Simulation summary

Compound; Symmetry; Case; Functional; Result; experimental value
Al(IO3)3; P63; -; r2SCAN; formation energy per atom -0.86 eV per atom; -
ThTe; Pm-3m; -; r2SCAN; mean atomic volume 28.8 Å³/atom; volume 27.96 Å³/atom (diffraction)
Sc₄PdZn₃; P4/mmm; -; derived from VASP (r²SCAN) and from the RPA on formation and cohesion (on r²SCAN's orbitals); absolute difference between the RPA and DFT formation energies 0.028 eV per atom; -
YGG (Y₃Ga₅O₁₂); -; -; HSE06; theoretical energy band gap 5.35 eV; band gap 6.6 eV (garnet, 298 K)
chalcopyrite MgSiP₂; -; -; r²SCANh; net spin moment 0.00 Bohr magnetons per atom; -
Sb4Se3SI4; Pm; -; diffusion Monte Carlo on cohesion (with LDA's fixed nodes, against r²SCAN+rVV10); DMC correction to E_coh -0.17 eV per atom; -
L10 CrPt; P4/mmm; (100) surface; r2SCAN; surface energy 2.55 J m-2; -
Sm₂Ru₅Ga₉; I4/mmm; -; r2SCAN; "theoretical density 9.30 g/cm³; energy relative to competing phases -24 meV per atom; density of states at the Fermi level 0.20 per eV per atom"; -
Cu2Al2Se3S; C2; (110) surface; r²SCAN+rVV10; surface energy 0.63 J m-2; -
Sc₃GeN₂; P6₃/mmc; -; r²SCAN+rVV10; net spin moment 0.00 Bohr magnetons per atom; -
Ti₅Sn₃; P6₃/mcm; -; r2SCAN; formation energy per atom -0.39 eV per atom; -
CuIn₃P₂Te₂; P4̄m2; -; r2SCAN; net spin moment 0.00 Bohr magnetons per atom; -